DFT results

With SevenNet-0 (machine-learned potential), we obtain for TiNbCN (No. 160) a V/N of 11 Å^3/atom.
With MACE-MPA-0 (machine-learned potential), we obtain for Sc3SN2 (No. 71) a V/N of 13 Å^3/atom.
Calculations on TiMoWSnS8 (P-1) with GFN1-xTB (tight binding) yield a V/N of 19 Å^3/atom.
With PET-OMat-S+D3(BJ) (machine-learned potential), we obtain for CaCdBr4 (No. 10) a V/N of 31 Å^3/atom.
Calculations on Ga3As2Sb (Imm2) with DFT-PBE yield a V/N of 26 Å^3/atom.
Calculations on titanium(II) oxide (No. 189) with DFT-PBE yield a V/N of 10 Å^3/atom. Experimentally, TiO (Fm-3m) has a volume of 9.89 Å³/atom (diffraction).
With PET-OMat-S+D3(BJ) (machine-learned potential), we obtain for In2AsSb (No. 31) a V/N of 32 Å^3/atom.
With DFT-PBEsol, we obtain for InGaAl2N4 (Cm) a V/N of 12 Å^3/atom.
With DFT-r2SCAN, we obtain for rock-salt ZrN (Fm-3m) a V/N of 12 Å^3/atom. Experiment gives it a volume of 11.99 Å³/atom (diffraction).
With DFT-PBE, we obtain for gaspéite (nickelous carbonate) (remark: not the ground state) a V/N of 9 Å^3/atom. As measured, NiCO3 (R-3c) has a volume of 8.98 Å³/atom (diffraction).
With PET-OMat-S+D3(BJ) (machine-learned potential), we obtain for In2AlGaS6 (No. 146) a V/N of 20 Å^3/atom.
Calculations on TaNbMo2As8 (No. 1) with DFT (LDA) yield a V/N of 17 Å^3/atom.
Calculations on HgZn3S4 (No. 156) with DFT-PBEsol yield a V/N of 21 Å^3/atom.
Calculations on zinc-blende ZnS (F-43m) with Stillinger-Weber (force field) yield a V/N of 20 Å^3/atom. Experiment gives ZnS (F-43m) a volume of 19.84 Å³/atom (diffraction).
With DFT-r2SCAN, we obtain for CuAu-ordered InGaSb2 (No. 115) a V/N of 32 Å^3/atom.
With DFT-PBEsol, we obtain for Cd6Te5Se (No. 8) a V/N of 33 Å^3/atom.